r²SCAN run on CaF2 (calcium difluoride) [Fm-3m], (111) facet, 12.5 Å film finished: electron affinity = 0.87 eV
HSE06@PBE run on beta-indium(II) selenide [P63/mmc], two-dimensional crystal, 2 layers finished: electron affinity = 4.37 eV [measured: InSe (layered, R3m): electron affinity = 4.45 eV (few layers)]
LAK run on In3AlGa2S3Se3, two-dimensional crystal (remark: doubtful) finished: electron affinity = 3.73 eV
HSE06 run on rock-salt silver monochloride, (110) facet, 9.6 Å film finished: electron affinity = 4.02 eV [measured: AgCl (Fm-3m): electron affinity = 3 eV]
HSE06 run on orthorhombic indium(II) sulfide [Pnnm], (001) facet, 5.9 Å film finished: electron affinity = 4.60 eV
PBEsol run on chalcopyrite copper indium disulfide, (110) facet, 5.8 Å film finished: electron affinity = 4.34 eV [measured: CuInS2 (chalcopyrite, I-42d): electron affinity = 4.04 eV]
PBE+D3 run on ordered Ga0.5Al0.5P [Pmc21], (010) facet, 13.3 Å film finished: electron affinity = 3.80 eV
PBE+D3(BJ) run on CdCl2 (cadmium dichloride) [R-3m], two-dimensional crystal, 3 layers finished: electron affinity = 4.31 eV
LDA run on BiSbSeTe2 [Cm], (010) facet, 8.5 Å film finished: electron affinity = 4.51 eV
r2SCAN+D4 run on C [Fd-3m], (111) surface, 12.3 Å film, hydrogen-capped finished: electron affinity = 0.43 eV
PBEsol run on PdF4 (palladium(IV) fluoride) [I41md], (100) facet, 6.6 Å film finished: electron affinity = 8.74 eV
PBE+D3(BJ) run on Hf2ZrS2Se4 [Cm], two-dimensional crystal, 2 layers finished: electron affinity = 5.10 eV
optB88-vdW run on ordered W0.5Mo0.5Se2 [C2/m], two-dimensional crystal, 1 layer finished: electron affinity = 3.94 eV
PBE run on ordered Ga0.2Al0.8P [I-4m2], (100) facet, 3.9 Å film finished: electron affinity = 3.76 eV
LDA run on InAlAsSb [P3m1], (11-20) facet, 13.0 Å film finished: electron affinity = 4.24 eV
HSE06@PBE run on Cd2PI [R3m], (11-20) facet, 6.5 Å film finished: electron affinity = 3.52 eV
LDA run on marcasite FeS2 [Pnnm], (010) surface, 13.5 Å film (remark: doubtful) finished: electron affinity = 5.04 eV
LDA run on SnSSe [C2/m], two-dimensional crystal, 2 layers finished: electron affinity = 5.57 eV
revPBE+D3(BJ) run on BiTeI [P3m1], sheet, 2 layers (remark: doubtful) finished: electron affinity = 3.62 eV
PBEsol run on SnGeO4 [Cmmm], (010) surface, 9.8 Å film finished: electron affinity = 6.25 eV
PBE run on β-cristobalite silicon(IV) oxide [I-42d], (110) facet, 7.1 Å film finished: electron affinity = 4.55 eV [measured: SiO2 (phase not stated): electron affinity = 0.9 eV]
LAK run on ScLuO3 [C2/m], (001) facet, 5.9 Å film finished: electron affinity = 2.35 eV
rev-vdW-DF2 run on PtZnO2 [P4/nmm], two-dimensional crystal, 2 layers finished: electron affinity = 5.21 eV
revPBE run on tetragonal hafnium(IV) oxide, (100) facet, 7.2 Å film finished: electron affinity = 1.91 eV [measured: HfO2 (phase not stated): electron affinity = 2.7 eV]